DFT results

When La2PbH2 (I4/mmm) is calculated with r²SCAN, the cell volume per atom is 20.9 Å3/atom. When the AgBi5Nb4O18(151) surface (Cm, No. 8) is calculated with r²SCAN+rVV10, the surface energy γ is 1.07 J/m^2. We ran r²SCAN on the SrY2F8(401) surface (C2/m, No. 12) and found that its surface energy γ is 0.58 J/m^2. When Mg2NbN3 (C2/c, No. 15) is calculated with r²SCAN, the crystal density is 4.14 g/cm3, the E_hull (compound itself excluded from the hull) is -165 meV atom⁻¹ and the E_coh per atom is 5.28 eV per atom. When AgTaF6 (R-3) is calculated with r²SCAN+rVV10, the bulk modulus B0 is 20 GPa. When SrTe2 (I4/mcm, No. 140) is calculated with r²SCAN, the bulk modulus B0 is 35 GPa. When Cu2MnAl Heusler alloy (Fm-3m, No. 225) is calculated with r²SCAN, the maximum magnetic moment on an individual atom is 3.73 μB, the saturation magnetization is 0.86 T, the magnitude of the spin polarisation P at the Fermi energy is 9 % and the E(lowest non-FM order) − E(FM) is 96 meV per magnetic atom. Experiment gives it an ordered moment of 4 μB (Heusler, for Mn) and a saturation magnetisation of 0.912 T (low temperature, T to 0 K). When Al5As3Se3 (Pmm2) is calculated with diffusion Monte Carlo on cohesion (with LDA's fixed nodes), the cohesive energy E_coh from diffusion quantum Monte Carlo is 3.94 eV per atom. When the silicon monoselenide(311) surface (Fm-3m, No. 225) is calculated with r²SCAN+rVV10 (remark: perhaps lowered by a distortion), the surface energy γ is 0.35 J/m^2. When Magnéli phase V6O11 is calculated with HSE, the cell volume per atom is 10.0 Å3/atom. In experiments on it, the volume is 10.00 Å³/atom (diffraction). We ran r²SCAN on HfTi2C (Cmmm) and found that its E_form is -0.50 eV per atom. When Ti4Mn3Pt (Im-3m, No. 229) is calculated with r²SCAN, the maximum magnetic moment on an individual atom is 2.69 μB, the saturation magnetization is 0.32 T, the magnitude of the spin polarisation P at the Fermi energy is 40 % and the E(lowest non-FM order) − E(FM) is 46 meV per magnetic atom.